Computed values

At the r²SCAN level, BaSrZnSi (R3m, #160) shows a mean atomic volume of 35 Å3/atom. At the WC level, Cd2Zn2S3Se (Cmm2) (+3.6% uniaxial strain along [010]) shows a mean atomic volume of 23 Å3/atom. When unstrained NbO (Pm-3m) is measured, the volume is 12.44 Å³/atom (diffraction). At the N12 level, NbO (niobium monoxide) (Pm-3m, #221) (+0.5% uniaxial strain along [111]) shows a mean atomic volume of 12 Å3/atom. According to AM05, WV3C4 (Pmm2, #25) has a mean atomic volume of 9 Å3/atom. At the GGA-PBEsol level, ZnSi (R-3m) shows a mean atomic volume of 14 Å3/atom. At the r²SCAN level, SrMgAgSi2 (I-4m2, #119) shows a mean atomic volume of 21 Å3/atom. At the GGA-PBEsol level, Gd2BiO2 (I4/mmm) (+0.5% uniaxial strain along [001]) shows a mean atomic volume of 20 Å3/atom. At the PET-OMAD-S (machine-learned potential) level, Ga4AlBN6 (R3, #146) (at 8 GPa) shows a mean atomic volume of 10 Å3/atom. According to AM05, Cs2NaZnF6 (Fm-3m, #225) (at 16 GPa) has a mean atomic volume of 13 Å3/atom. According to r²SCAN, SrPdCu4 (P-6m2, #187) has a mean atomic volume of 16 Å3/atom. Experiment gives CaTiO3 (Pnma) a volume of 11.18 Å³/atom (diffraction). According to rigid-ion Morse (force field), cubic perovskite calcium titanium oxide has a mean atomic volume of 11 Å3/atom. According to GGA-PBEsol, Hg2Zn3Se4Te (R3m, #160) (at 2 GPa) has a mean atomic volume of 25 Å3/atom. At the LDA level, Y3SbBi2 (P-3m1, #164) shows a mean atomic volume of 29 Å3/atom. According to OFR2, Li2MgSiSe4 (I-4, #82) has a mean atomic volume of 23 Å3/atom. At the LDA level, Ca3In2O6 (I4/mmm, #139) shows a mean atomic volume of 14 Å3/atom. According to LAK, GaBNP (Pmc21) has a mean atomic volume of 12 Å3/atom. In the lab, As2Se3 (P21/c) at ambient pressure shows a volume of 25.62 Å³/atom (diffraction). According to rev-vdW-DF2, As2Se3 (arsenic selenide) (P-3m1, #164) (at 2 GPa) has a mean atomic volume of 23 Å3/atom. At the MACE-MPA-0 (machine-learned potential) level, HfTeH2 (Pmn21, #31) shows a mean atomic volume of 14 Å3/atom. According to GGA-PBEsol, Hf2SiO (P63/mmc) (+0.5% biaxial strain in the (0001) plane) has a mean atomic volume of 14 Å3/atom. At the r²SCAN level, RbK2OCl (P4/mbm, #127) shows a mean atomic volume of 28 Å3/atom. As measured, unstrained ZnGeN2 (Pna21) has a volume of 11.40 Å³/atom (diffraction). According to GGA-PBEsol, orthorhombic zinc germanium nitride (Pna21, #33) (+0.75% biaxial strain in the (001) plane) has a mean atomic volume of 11 Å3/atom. At the WC level, NaCa2BiO (P4/mmm) shows a mean atomic volume of 22 Å3/atom. According to OFR2, SrRuGa3 (I4mm, #107) has a mean atomic volume of 20 Å3/atom. At the r2SCAN-L level, MgNbNi2 (P4/mmm, #123) shows a mean atomic volume of 14 Å3/atom.